Computed values

[AM05] orthorhombic CuY (Cmcm): density of states within about 0.2 eV of the Fermi energy = 0.842 states/eV per atom, average Fermi velocity = 3.103 10⁵ m/s
[DFT-r2SCAN] ZnAl2SnN4 (Pm), +2% biaxial strain in the (001) plane, other dimensions held: mean nearest-neighbour (NN) spacing = 1.941 Å, distance from aluminum to the closest atom in its first coordination shell = 1.893 Å, longest Al–neighbour distance in the first coordination sphere = 2.035 Å
[DFT-HSE06] SrZnSi2O6 (R-3) (remark: doubtful): harmonic mean of the directional hole effective masses = 1.791 m_e
[r²SCAN+rVV10] ScBN2 (Aem2): density of states within about 0.2 eV of the Fermi energy = 0.030 states/eV per atom
[DFT-HSE06] monoclinic BiYRb2S4 (P2/m): computed direct band gap = 2.973 eV
[DFT-r2SCAN] CaCu5-type lanthanum pentanickel: computed energy gap = 0.00 eV; vs lab value: band gap 0 eV (a metal, no gap)
[DFT-PBEsol] trigonal Al6As5Sb (P3m1): c13 = 35.90 GPa, c33 = 134.3 GPa, c44 = 32.56 GPa, ν (Hill average) = 0.269, Vickers hardness (empirical model) = 5.622 GPa, longitudinal wave velocity of the polycrystalline aggregate = 5.550 km/s
[DFT-PBEsol] tetragonal Lu2Sr2O5 (P4/mmm) (remark: doubtful): harmonic mean of the directional hole effective masses = 1.529 m_e
[PET-OMat-S (machine-learned potential)] tetragonal RhTa (P4/mmm): c44 = 99.83 GPa, ν (Hill average) = 0.365, longitudinal wave velocity of the polycrystalline aggregate = 4.620 km/s, polycrystalline shear wave velocity = 2.131 km/s, Debye temperature derived from elastic moduli = 284.1 K
[r²SCAN+D3(BJ)] NbW2S3Te2Se (Cm): volume = 21.5 Å³/atom
[DFT-PBEsol] rhombohedral Hg3MgS2Se2 (R3m), lattice parameters set to MgPb3S2Se2 values: computed energy gap = 0.00 eV
[DD-RSH-CAM] tetragonal ScB4P5 (I-4): computed direct band gap = 2.283 eV
[PET-OMAD-S+D3(BJ) (machine-learned potential)] C12H12N2Te2 (P-1), at 3 GPa: volume = 9.1 Å³/atom; vs lab value: C12H12N2Te2 (P-1) at ambient pressure: volume 11.63 Å³/atom (93 K, diffraction)
[PET-OMat-S (machine-learned potential)] Co4CuIn3 (P4/mmm) (remark: without LO-TO splitting): top zone-centre optical mode = 230 cm⁻¹
[DFT-PBEsol] orthorhombic Mg3CdO4 (Pmm2): volume = 12.9 Å³/atom
[PET-MAD-S 1.6 (machine-learned potential)] monoclinic ZrMgNa2SeS3 (Pm): modulus of rigidity (Hill average) = 33.47 GPa, Young's modulus (Voigt–Reuss–Hill average) = 82.18 GPa, ν (Hill average) = 0.228, longitudinal wave velocity of the polycrystalline aggregate = 5.324 km/s, polycrystalline shear wave velocity = 3.161 km/s, Debye temperature derived from elastic moduli = 378.6 K
[RPA@r²SCAN] 3R-NbS2 (R3m): ΔH_f = -1.23 eV/atom; vs lab value: NbS2 (phase not stated): formation enthalpy -356 kJ/mol (298.15 K)
[DFT-r2SCAN] tetragonal scheelite BVO, uniaxial strain ∥ [001]: -2%: volume = 12.6 Å³/atom; vs lab value: unstrained BiVO4 (Pbcn): volume 13.44 Å³/atom (diffraction)
[TPSS] B20 chromium monosilicide, +1.5% equibiaxial strain in (110) (remark: doubtful: the average over energy may be far from the value at the Fermi level itself, and can even change the other way): density of states within about 0.2 eV of the Fermi energy = 1.071 states/eV per atom
[DFT-PBEsol] rhombohedral VMgO3 (R-3), ferromagnetic: ΔH_f = -2.56 eV/atom
[AK13] SrCuInS3 (Cmcm): harmonic mean of the directional hole effective masses = 2.481 m_e
[DFT-HSE06] cubic MnCrV2 (Fm-3m): computed energy gap = 0.00 eV
[MACE-MPA-0 (machine-learned potential)] cubic GaBaO3 (Pm-3m): ΔH_f = -2.08 eV/atom
[DFT-PBEsol] tetragonal PtRbCsCl4Br2 (I-4m2): c33 = 17.19 GPa, c44 = 8.13 GPa, ν (Hill average) = 0.259, longitudinal wave velocity of the polycrystalline aggregate = 2.192 km/s, polycrystalline shear wave velocity = 1.249 km/s, Debye temperature derived from elastic moduli = 133.6 K
[r²SCAN+rVV10] InBi2Se4 (R-3m): density of states within about 0.2 eV of the Fermi energy = 0.619 states/eV per atom, modulus of rigidity (Hill average) = 13.13 GPa, Young's modulus (Voigt–Reuss–Hill average) = 35.19 GPa, c11 = 60.99 GPa, c12 = 32.30 GPa, c13 = 27.45 GPa
[r²SCAN+rVV10] monoclinic P4Se2S3 (C2/c) (remark: doubtful: it includes the strain energy of another functional's geometry): ΔH_f = -0.06 eV/atom
[r²SCAN+rVV10] hexagonal CdHf4C2As (P-6m2): density of states within about 0.2 eV of the Fermi energy = 0.441 states/eV per atom
[DFT-PBEsol] cubic MgLi3O (Pm-3m): density of states within about 0.2 eV of the Fermi energy = 0.460 states/eV per atom
[rev-vdW-DF2] rock-salt germanium monosulfide, at a pressure of 2 GPa: modulus of rigidity (Hill average) = 53.00 GPa, Young's modulus (Voigt–Reuss–Hill average) = 128.2 GPa, c11 = 201.8 GPa, c44 = 34.75 GPa
[DFT-PBEsol] rhombohedral BiCd2AcO6 (R3): lowest optical phonon frequency at Γ (imaginary shown as negative) = 81.77 cm⁻¹
[DFT-PBEsol] monoclinic Mo2Nb2Ti3 (C2/m): computed energy gap = 0.00 eV
[DFT-r2SCAN] tetragonal CuTl2Cl2Br2 (I4/mmm), +1% equibiaxial strain in (110): computed energy gap = 0.00 eV